First-principles data

At the r2SCAN+D3(BJ) level, HfZrCl8 (P2, monoclinic) (under biaxial strain of +1.5% in the (001) plane, other dimensions fixed) (remark: doubtful) shows a mh* (harmonic average over directions) of 2.118 mₑ. According to r2SCAN, FeCoPt2 (Cmmm, orthorhombic) ([001], [010] shear strain component = +3%) has a density of states within about 0.4 eV of the Fermi energy of 0.663 states/eV per atom, a spin polarisation in the vicinity of the Fermi level of -56.77 %, a highest spin moment of any atom of 3.345 Bohr magnetons, an E_strained − E_unstrained of 4.163 meV/atom and a tangential stress of 3.273 GPa. According to HSEsol, ScInN2 (R-3m, rhombohedral) (8 GPa) has a computed minimum direct band gap of 3.814 eV. At the PBE level, Ba3SrSi8 (Cmmm, orthorhombic) (+0.8% equibiaxial strain in (001)) shows a density of states within about 0.4 eV of the Fermi energy of 0.477 states/eV per atom. At the HSE03 level, Y2ScAlN4 (I4/mmm, tetragonal) shows a computed minimum direct band gap of 1.322 eV. In the lab, CoAl (Pm-3m) shows a bulk modulus of 162 GPa (CsCl type). At the r2SCAN level, CsCl-type CoAl shows an incompressibility of 202 GPa. At the PBE level, AgCuO (Cmme) shows a volume per atom of 16.1 Å^3/atom. At the PBE level, CdMn2Te3 (P3m1) (-2% uniaxial strain along [0001]) shows a unit cell dimension a of 4.218 angstrom, a lattice parameter c of 19.75 angstrom, a calculated density of 6.604 g cm⁻³, a mean nearest-neighbour (NN) spacing of 2.922 angstrom, a minimum distance from Cd to its nearest neighbors of 3.025 angstrom and a distance from cadmium to the furthest atom in its first coordination sphere of 3.068 angstrom. According to r2SCAN, Pb2ZrTiO6 (P4/mmm, tetragonal) has a computed VBM–CBM gap of 1.99 eV. According to PBE, CuZnTlSb2 (Pmmm, orthorhombic) (remark: doubtful) has a Fermi-level density of states of 0.493 states/eV per atom. According to PBE+D3, trigonal Te (P3121) has a frequency of the lowest Γ-point optical mode (negative values denote imaginary frequencies) of 80.21 cm^-1. At the LDA level, In3GaO6 (R3, rhombohedral) shows a formation enthalpy of -2.07 eV atom⁻¹. At the PBE+U level, MgYCr3O8 (Cm, monoclinic) shows a formation enthalpy of -2.59 eV atom⁻¹. Experimentally, Ge2SSe (alloy, Pnma) has a band gap of 1.38 eV (polarised absorption and photoreflectance). According to HSE06, Ge2SSe (Pmn21) has a computed VBM–CBM gap of 1.51 eV. When PbTiO3 (macedonite, P4mm) is measured, the formation enthalpy is -1198.7 kJ/mol (298.15 K). According to SevenNet-l3i5+D3(BJ) (machine-learned potential), cubic PbTiO3 has a formation enthalpy of -2.35 eV atom⁻¹. When Ge3N4 (phase not stated) is measured, the formation enthalpy is -65.27 kJ/mol (298 K). At the r2SCAN level, β-Ge3N4 (P63/m) (remark: doubtful: it includes the strain energy of another functional's geometry) shows a formation enthalpy of -0.16 eV atom⁻¹.